{"formula": "Co3NbHf2", "sg": "P-3m1", "xc": "r²SCAN", "computed E_g [eV]": 0.0}
{"formula": "CaCO3", "sg": "P2_13", "xc": "r²SCAN", "formation energy [eV/atom]": -2.4, "experimental value": "CaCO3 (calcite, R-3c): formation enthalpy -1206.9 kJ/mol (298 K)"}
{"formula": "SnAc3Se3", "sg": "C2", "case": "start: r²SCAN", "xc": "G0W0@r²SCAN", "smallest direct quasiparticle gap from G0W0 on top of r2SCAN [eV]": 0.73, "G₀W₀/r²SCAN gap difference E_g(direct) − E_g(fundamental) [eV]": 0.16}
{"formula": "bcc TeF6", "xc": "r²SCAN", "average volume per atom [Å³ per atom]": 19}
{"formula": "CdMgCa4Sb4", "sg": "Cm", "xc": "HSE", "computed lowest direct bandgap [eV]": 1.21}
{"formula": "Rb2MnF6", "sg": "P-3m1", "xc": "GGA-PBE", "magnetic moment per atom [Bohr magnetons per atom]": 0.0}
{"formula": "ScTa3Ir2Pt2", "sg": "Pmmm", "xc": "GGA-PBE", "density [g/cm³]": 17.20, "decomposition energy (negative if stable) [meV per atom]": 123, "E_coh [eV/atom]": 7.43, "D(E_F) [per eV per atom]": 0.71}
{"formula": "FeMn2Ge", "sg": "P4/mmm", "xc": "LDA", "magnetisation μ₀M with spins free to rotate [T]": 1.18, "E_FM − E_min (minimum over collinear and non-collinear orders) [meV per magnetic atom]": 26}
{"formula": "Sc2Sr3O5Cl2", "sg": "I4mm", "xc": "HSE", "formation energy [eV/atom]": -3.1}
{"formula": "Cu4SiO4", "sg": "I-4m2", "xc": "HSE", "computed E_g [eV]": 2.4}
{"formula": "Hg4MnS5", "sg": "R3m", "xc": "r²SCAN+rVV10", "density [g/cm³]": 6.85, "decomposition energy (negative if stable) [meV per atom]": 46, "E_coh [eV/atom]": 2.55}
{"formula": "SnBiAgSe3", "sg": "P3m1", "xc": "r²SCAN+rVV10", "computed E_g [eV]": 0.3}
{"formula": "Al11Ni10Ti10Li9", "sg": "P-4m2", "xc": "r²SCAN", "density [g/cm³]": 4.57, "decomposition energy (negative if stable) [meV per atom]": 26, "E_coh [eV/atom]": 4.14, "D(E_F) [per eV per atom]": 0.20}
{"formula": "CaAu2O4", "sg": "I41/a", "xc": "r²SCAN", "density [g/cm³]": 9.09, "E_coh [eV/atom]": 4.14}
{"formula": "PbRbCl3", "sg": "Pnma", "xc": "HSE", "computed lowest direct bandgap [eV]": 3.41}
{"formula": "CdPd2Ca2", "sg": "Immm", "xc": "r²SCAN", "magnetic moment per atom [Bohr magnetons per atom]": 0.0}
{"formula": "RhRu2", "sg": "P6_3/mmc", "xc": "r²SCAN", "magnetic moment per atom [Bohr magnetons per atom]": 0.0}
{"formula": "TaKSe3", "sg": "P2_1", "xc": "HSE", "computed lowest direct bandgap [eV]": 0.19}
{"formula": "TiSiAs", "sg": "I4/mmm", "xc": "r²SCAN+rVV10", "formation energy [eV/atom]": -0.6}
{"formula": "RuO2F", "sg": "C2/c", "xc": "HSE", "computed E_g [eV]": 0.6}
{"formula": "CsCd4P3", "sg": "P4/mmm", "xc": "HSE", "computed E_g [eV]": 1.2}
{"formula": "Pb2BrF3", "sg": "P-3m1", "xc": "GGA-PBE", "formation energy [eV/atom]": -2.0}
{"formula": "U2Ni6O11", "sg": "I4/mmm", "xc": "r²SCAN+U", "magnetic moment per atom [Bohr magnetons per atom]": 0.0}
{"formula": "Ba2Fe3O6Te", "sg": "Fmm2", "xc": "r²SCAN", "magnetic moment per atom [Bohr magnetons per atom]": 0.0}
{"formula": "BeCa2Sb2", "sg": "Ibam", "xc": "r²SCAN+rVV10", "average volume per atom [Å³ per atom]": 26}
{"formula": "OsRuBaO6", "sg": "P-6c2", "xc": "r²SCAN", "magnetic moment per atom [Bohr magnetons per atom]": 0.0}
{"formula": "BeTi2ScC4", "sg": "Immm", "xc": "r²SCAN", "magnetic moment per atom [Bohr magnetons per atom]": 0.0}
{"formula": "CsCl-type CuY", "xc": "r²SCAN", "bulk modulus B_0 [GPa]": 75, "experimental value": "bulk modulus 70.1 GPa (single crystal, from measured single-crystal elastic constants)"}
{"formula": "wurtz-stannite CdAg2SiS4", "xc": "HSE", "computed E_g [eV]": 2.2, "experimental value": "band gap 2.56 eV (powder, diffuse reflectance)"}
{"formula": "NaFeS2", "sg": "P1", "xc": "r²SCAN+rVV10", "average volume per atom [Å³ per atom]": 22, "experimental value": "NaFeS2 (I222): volume 22.84 Å³/atom (diffraction)"}
{"formula": "SnClF", "sg": "R-3", "xc": "r²SCAN+rVV10", "formation energy [eV/atom]": -1.8}
{"formula": "NiBe3", "sg": "P63/mmc", "xc": "r²SCAN", "average volume per atom [Å³ per atom]": 8}